Simulation summary

According to r²SCAN, Sr3Cu4Ge4 in Immm has a minimum over directions of the r2SCAN phonon-limited resistivity ρ at 300 K of 24.16 μΩ-cm, a ρ_max/ρ_min over crystal directions in r2SCAN of 1.84, a phonon-limited resistivity at 77 K from the Ziman formula (r2SCAN) of 5.96 μΩ-cm, a temperature coefficient of the phonon-limited resistivity at 300 K in r2SCAN of 0.351 % per K, a Drude momentum relaxation time at T = 300 K calculated with r²SCAN of 10.0 fs and a Drude plasma frequency calculated with r2SCAN of 3.93 eV.
At the G0W0@r2SCAN, before the exciton level, Tl2SnO3 in Pnma shows a theoretical QP gap E_g (G₀W₀, no e–h interaction) of 2.64 eV.
At the G0W0@r2SCAN level, Sb3Se4 in C2/m shows a quasiparticle band narrowing at the Fermi energy (G₀W₀ on top of r²SCAN) of -5 %, a width of the occupied bands in r²SCAN-based single-shot GW of 6.62 eV and a G0W0 quasiparticle weight at the Fermi level (r2SCAN starting point) of 0.72.
At the isotropic Eliashberg theory in r2SCAN level, ScTi4N5 in I4/m (spin-orbit: if heavy) shows a superconducting transition temperature from isotropic Eliashberg theory of 9.7 K.
At the r2SCANh level, BaSrO2 in R-3m shows a V/N of 19.1 Å³/atom.
At the PBEsol+DMFT at 600 K with U = 5 eV and no U on the anions level, Fe9O10 in P-1 (u: 5.0, double counting: following, bands: pbesol, kelvin: 600, wavelength: 633) (remark: with a gap that is probably too wide) shows a R(633 nm) from DMFT of 16 %, an α_DMFT(λ = 633 nm) of 2.8 per μm, a photon energy at which an insulator's DMFT absorption coefficient reaches 5 μm⁻¹ of 2.5 eV and a solar-weighted absorptance of the 200-nm-thick insulator film from dynamical mean-field theory of 30.5 %.
According to AMSET without the carriers' screening of phonons (r2SCAN's bands fitted to HSE06's, with spin-orbit coupling), CdBeSe2 in I-42d (temperature: 600, bands: hse06, carriers: electrons, doping: 19) has an AMSET thermopower at n = 10¹⁹ cm⁻³ and T = 600 K of -186 μV/K, an AMSET-calculated power factor (PF) at 600 K, maximised over electron concentration of 3.7 μW/(cm K²), an n-type PF_max at 600 K (AMSET, best axis) of 3.9 μW/(cm K²), a ratio of the maximum n-type power factor along the best axis to the worst-axis power factor at the same carrier concentration (AMSET, 600 K) of 1.3 and a maximum figure of merit zT under electron doping at 600 K using an assumed lattice thermal conductivity of 0.19.
According to HSE, Nd2Mo3O12 in C2/c (remark: 4f levels left out) has a theoretical energy band gap of 5.13 eV.
According to phonons at Γ and the response to a field (r2SCAN), Na2GeSe3 in P21/c has a DC dielectric constant specified in the AMSET settings of 9.3 and an effective polar optical phonon energy of 19 meV.
According to r2SCAN+rVV10, Rb2TeO3 in C2/m has a V/N of 22.6 Å³/atom. Measurements on it find a volume of 22.73 Å³/atom (diffraction).
According to optB86b-vdW, ZrB in R-3m has a net spin moment of 0.00 Bohr magnetons per atom.
According to r²SCAN, CeIrGe3 in I4mm has a V/N of 19.6 Å³/atom.
At the r²SCAN level, Li2Ti6O13 in C2/m shows a density ρ of 3.25 g/cm3, an E_hull (compound itself excluded from the hull) of 27 meV atom⁻¹ and a cohesive energy of 6.42 eV per atom.
At the revTPSS level, Ag4Au3 in Immm shows a V/N of 16.7 Å³/atom.
At the HSE level, Ga2GeS in I-42d shows a theoretical smallest valence-to-conduction band separation at the same k-point of 1.47 eV, a theoretical band-gap energy (incl. SOC) of 1.45 eV, a density ρ of 4.54 g/cm3 and an E_hull (compound itself excluded from the hull) of 20 meV atom⁻¹.
At the r2SCAN+U level, FeCr(PO4)2 in P21/m shows a largest atom-resolved magnetic moment of 3.96 μB, a μ_0M of 0.00 T and an energy of the lowest non-ferromagnetic order relative to the ferromagnetic state of -35 meV per magnetic atom.
According to r2SCAN+U, SrCu2O4 in I41/amd has a theoretical smallest valence-to-conduction band separation at the same k-point of 1.56 eV.
At the Boltzmann equation in the hybrid HSE06 level, YScSe3 in Cmcm shows a relative coherence contribution to the lattice thermal conductivity at 300 K (BTE, HSE06) of 10.00 %, a κ_L anisotropy (max/min) at 300 K from the HSE06 phonon BTE of 1.86, a smallest principal value of the HSE06 BTE lattice thermal conductivity tensor at 300 K of 1.63 W/mK, an average phonon linewidth-to-frequency ratio at 300 K from the Boltzmann transport equation with HSE06 of 2.40 % and an average lattice thermal conductivity at 300 K (HSE06) of 2.1 W/mK.
At the r²SCAN level, Nb2Mn3Al(21-30) in P63/mmc shows a specific surface energy of 2.32 J/m².
According to r2SCAN, with independent particles, YAuSi in P-62m has a film k at 248 nm of 2.15 and a refractive index n of the film at 248 nm of 1.68.
At the r2SCAN, with independent particles level, Sr2FeAlPO3 in P4/nmm shows a film k at 193 nm of 0.88, a refractive index n of the film at 193 nm of 2.02 and a thickness giving an optical density (OD) of 3 at a wavelength of 193 nm of 120 nm.
At the HSE06, on the structure from r2SCAN+U, of the electrons alone, at long wavelengths level, Ni2V2O7 in P21/c shows an index of refraction of 2.110 and a refractive index anisotropy (Δn) of 0.124.
At the AMSET without the carriers' screening of phonons (r2SCAN's bands fitted to HSE06's, with spin-orbit coupling) level, Cd4BeS5 in I-4 shows a relative contribution of polar optical phonons to hole scattering in the pure crystal at 900 K of 94 %, an AMSET peak σS² along the most favorable axis divided by σS² along the least favorable axis at equal p-type doping and 900 K of 1.1, a peak thermoelectric power factor (PF) for holes along the most favorable axis calculated with AMSET at 900 K of 12.4 μW/(cm K²), a p-type conductivity at p = 10¹⁹ cm⁻³ and 900 K (AMSET) of 5 S/cm and an AMSET carrier mobility at a p-type doping level of 10¹⁹ cm⁻³ and T = 900 K of 3 cm²/Vs.
According to HSE, CuHg2BS4 in I-4 has a theoretical smallest valence-to-conduction band separation at the same k-point of 1.25 eV.
According to r²SCAN, MgZn3Se4 in P-43m has a V/N of 23.6 Å³/atom.
According to r²SCAN, Ti2CSe in P63/mmc has a 300 K resistivity of 8-nm-wide square nanowires from r2SCAN, corrected for spin-orbit interaction where applicable of 48.6 μΩ-cm, a Drude relaxation time at 300 K (r2SCAN, with any spin-orbit correction) of 30.3 fs, an electrical resistivity due to phonon scattering at 77 K in the Ziman approximation, using r2SCAN with any correction for spin-orbit interaction of 1.31 μΩ-cm, a ħω_p (r2SCAN, incl. any SOC correction) of 2.70 eV, a (1/ρ)(dρ/dT) of the phonon-limited resistivity at 300 K in r2SCAN with any SOC correction of 0.461 % per K and a maximum-to-minimum directional resistivity ratio from r2SCAN with any spin-orbit coupling correction of 1.27.
According to G0W0@r2SCAN, Hf4BN3 in Pm-3m has a hot-electron lifetime at 2 eV (G0W0) of 9.9 fs, an inelastic mean free path (IMFP) of 2 eV electrons from G₀W₀ of 7.6 nm, an inelastic mean free path (IMFP) of 5 eV electrons from G₀W₀ of 1.3 nm, a quasihole lifetime at 2 eV from one-shot GW of 13.1 fs and a hot-hole inelastic mean free path λ_h at 2 eV from one-shot GW of 6.8 nm.
According to GGA-PBEsol, Mn3ZnN in Pm-3m has a formation energy of -0.27 eV per atom.
According to r2SCAN+rVV10, YCu2Ge2 in I4/mmm has a formation energy of -0.57 eV per atom.
At the HSE06+D3 level, IrPTe in Pbca shows a theoretical smallest valence-to-conduction band separation at the same k-point of 1.75 eV, a density ρ of 10.82 g/cm3 and an E_hull (compound itself excluded from the hull) of 50 meV atom⁻¹.
According to r2SCAN+rVV10, Y2SiTe in R-3m has a density ρ of 5.08 g/cm3, an E_hull (compound itself excluded from the hull) of 17 meV atom⁻¹, a cohesive energy of 5.31 eV per atom and a total DOS at the Fermi energy of 0.12 per eV per atom.
According to r²SCAN, Pb2TeSe in R-3m has a net spin moment of 0.00 Bohr magnetons per atom.